crystal	symmetry	system	theory	result	measured
Ga$_3$BP$_4$	R3m	-	rVV10	calculated minimum direct band gap 0.637 eV	-
SnHgSeTe	P6$_3$mc	-	rVV10	calculated minimum direct band gap 0.458 eV	-
davemaoite (monocalcium silicate)	Pm-3m	-	HSE06	calculated minimum direct band gap 6.982 eV	-
CdGe2O5	C2/c	-	r²SCAN	calculated minimum direct band gap 2.486 eV	-
GaAl3N4	P-43m	+0.75% biaxial strain in the (001) plane	HSE06	calculated minimum direct band gap 4.555 eV	Al0.75Ga0.25N (alloy, wurtzite, P63mc): band gap = 5.25 eV (film, 300 K, deep-UV photoluminescence)
La$_2$In$_2$O$_2$Se$_3$S	Pmc2$_1$	-	PBEsol	calculated minimum direct band gap 1.033 eV	-
SnC$_2$N$_2$O$_2$	P-1	-	LDA	calculated minimum direct band gap 3.459 eV	-
tetragonal hafnium(IV) oxide	-	ε_[110] = +1%, uniaxial	TASK	calculated minimum direct band gap 6.021 eV	unstrained HfO2 (monoclinic, P21/c): smallest direct gap = 5.61 eV (powder, 300 K, diffuse reflectance)
Ga$_2$AlN$_3$	P3m1	at a pressure of 10 GPa	GW (G0W0 from HSE06)	calculated minimum direct band gap 4.577 eV	Ga2AlN3 (alloy, P63mc): band gap = 4.09 eV (film, photoluminescence peak)
InGa$_2$P$_2$Sb	Imm2	ε_[010] = -2.25%, uniaxial	PBEsol+D3(BJ)	calculated minimum direct band gap 0.158 eV	-
CO2	Pa-3	-	DD-r²SCANH	calculated minimum direct band gap 12.23 eV	-
delafossite CuAlO2	R-3m	+1.6% uniaxial strain along [11-20]	LDA	calculated minimum direct band gap 2.541 eV	-
cubic cadmium(II) selenide	F-43m	biaxially strained by +1% in the (110) plane	HSE06	calculated minimum direct band gap 1.421 eV; strain energy 1.295 meV/atom; ⟨σ$_∥$⟩ (tension positive) 0.800 GPa	unstrained CdSe (zincblende, F-43m): band gap = 1.7 eV (300 K)
B$_4$CO$_4$	I-4	-	HISS	calculated minimum direct band gap 8.318 eV; hole eff. mass (directional harmonic avg.) 1.727 m_e; Hill-averaged shear modulus G$_H$ 249.7 GPa; Hill Young's modulus E$_H$ 579.2 GPa; elastic stiffness coefficient c$_{11}$ 549.5 GPa; elastic stiffness coefficient c$_{12}$ 172.8 GPa	-
NaSbTe2	R-3m	-	PBEsol+SOC	calculated minimum direct band gap 0.774 eV	NaSbTe2 (alloy, Fm-3m): band gap = 0.47 eV
lithium aluminum diselenide	P-3m1	with the lattice vectors of LiAlS$_2$	HSE06	calculated minimum direct band gap 3.701 eV	unstrained LiAlSe2 (Pna21): band gap = 3.6 eV (powder, optical band gap)